formula & space group & system & method & remark & result & observed \\
\hline
TaWMo & Fmm2, no. 42 & - & LDA & - & average DOS within approximately ±0.2 eV of the Fermi level 0.463 states/eV per atom; mean magnitude of the group velocity on the Fermi surface 8.142 10⁵ m/s & - \\
Ag2CuO3 & C2/c, no. 15 & +1.5% uniaxial strain parallel to [100] & LDA & - & average DOS within approximately ±0.4 eV of the Fermi level 0.497 states/eV per atom & - \\
ordered WGe0.8Si1.2 & Cm, no. 8 & - & MACE-MPA-0 (machine-learned potential) & - & formation enthalpy -0.18 eV/atom & - \\
RbScHf2O6 & Amm2, no. 38 & external pressure of 7.5 GPa & PET-OMat-S (machine-learned potential) & - & atomic volume 13.5 Å3/atom & - \\
millerite (NiS) & - & -2% isotropic strain within the (0001) plane & PBEsol & - & (0001) out-of-plane strain 1.587 % & - \\
Fe3CoPdNi & P4mm, no. 99 & - & LDA & - & atomic volume 11.4 Å3/atom & - \\
HfGeO4 & P-4m2, no. 115 & - & PBE & doubtful & lowest zone-center optical phonon frequency (negative if imaginary) 15.43 1/cm; ε∞ (isotropic average) 5.879; zero-frequency electronic refractive index (directional average) 2.425 & - \\
ZrSi & P6_3/mmc, no. 194 & - & PBE+D2 & - & energy difference ΔE with respect to the Pnma phase 832.8 meV atom⁻¹ & - \\
δ1-MoN & - & -3% isotropic strain within the (10-10) plane & r2SCAN & - & lowest zone-center optical phonon frequency (negative if imaginary) 524.4 1/cm & - \\
HgZn3S4 & P3m1 & -0.75% biaxial strain in the (0001) plane & PBE & - & effective mass of electrons 0.12 m_e & - \\
SnZr2WS8 & P3m1, no. 156 & - & rev-vdW-DF2 & - & lattice parameter a 3.563 Å; lattice constant c 23.19 Å; crystal density 4.830 g/cm³; average distance from each atom to its closest neighbor 2.535 Å & - \\
ordered CdS0.5Se0.5 & R3m, no. 160 & - & MACE-MPA-0 (machine-learned potential) & - & atomic volume 28.2 Å3/atom & - \\
ReRu & P3m1, no. 156 & -3% isotropic strain within the (0001) plane & WC & - & average DOS within approximately ±0.2 eV of the Fermi level 0.747 states/eV per atom & - \\
SnGeBi4Te8 & - & sheet & PBEsol & - & effective mass of electrons 0.10 m_e & - \\
sigma-Ni2P2O7 & - & +2% isotropic strain within the (001) plane & PET-OMat-S (machine-learned potential) & not the ground state & atomic volume 10.9 Å3/atom & unstrained Ni2P2O7 (P21/c): volume = 10.71 Å³/atom (diffraction) \\
Fe2O3 & R-3c & -1.5% biaxial strain in the (0001) plane & PBEsol & - & total magnetic moment per atom 0.40 Bohr magnetons per atom & unstrained Fe2O3 (γ): saturation moment per atom = 0.48 μB (0 K) \\